First-principles data

Formula & Symmetry & Case & experimental value & Method & Remark & Result \\
\hline
tetragonal Na$_6$AsPS$_8$ & P$\bar{4}$ & neutral antisite As on the S sublattice (As$_{\mathrm{S}}$) (next to 1 P), 32-atom cell, μ$_i$ = μ$_i$(pure element) & - & PBEsol+D3(BJ) & doubtful: it includes the strain energy of another functional's geometry & formation energy 2.69 eV \\
orthorhombic indium monoselenide (InSe) & Pnnm & substitutional P impurity at the Se site (P$_{\mathrm{Se}}$), 1/16 substitution & - & DFT-PBEsol & - & lattice constant a 4.373 Å; lattice constant b 11.15 Å; lattice constant c 4.077 Å; mean distance from the doped site to its 3 nearest neighbours 2.581 Å; change in volume per atom -2.522 % \\
SnGeO4 & I41md & - & - & DFT-PBEsol & - & highest zone-centre vibration of the computed cell 797.4 cm⁻¹ \\
monoclinic zirconium tetrachloride (ZrCl$_4$) & P2/c & - & volume 27.82 Å³/atom (diffraction) & PBE+D3(BJ) & doubtful & volume 27.6 Å³/atom \\